| Formula | Space group | Case | Method | Result | expt. |
|---|---|---|---|---|---|
| rubidium sodium zinc sulfide (RbNaZnS2) | C2/c | - | BLYP+D3(BJ) | CBM effective mass 0.27 m_e | - |
| ScS | P-6m2 | - | DFT-r2SCAN | electronic DOS in a window of about ±0.2 eV centered on the Fermi energy 1.353 states/eV per atom; mean Fermi velocity ⟨vF⟩ 2.217 10⁵ m/s; Hill-averaged shear modulus GH 65.55 GPa; aggregate Young's modulus Y (VRH) 162.1 GPa; second-order elastic constant C11 165.5 GPa; second-order elastic constant C12 65.97 GPa | - |
| LaSc2In intermetallic | P4/mmm | - | MACE-MPA-0 (machine-learned potential) | frequency of the lowest Γ-point optical mode (negative values denote imaginary frequencies) 68.80 cm⁻¹ | - |
| magnesium polonide (MgPo) | F-43m | - | r²SCAN+rVV10+SOC | calculated VBM–CBM gap 1.0 eV | - |
| rock salt scandium mononitride | - | +3% uniaxial strain along [111] | PET-MAD-S 1.6 (machine-learned potential) | frequency of the lowest Γ-point optical mode (negative values denote imaginary frequencies) 341.2 cm⁻¹ | - |
| Ge3Pb5 | R3m | - | DFT-HSE06 | formation energy from the elements 0.3 eV atom⁻¹ | - |
| zinc lead fluoride (ZnPbF6) | R-3 | +3% uniaxial strain along [1-100] | DFT-r2SCAN | volume 14 Å³/atom | unstrained ZnPbF6 (R-3): volume = 13.86 Å³/atom (diffraction) |
| Be2P3SbSn2 | C2 | - | PET-OMat-S (machine-learned potential) | volume 22 Å³/atom | - |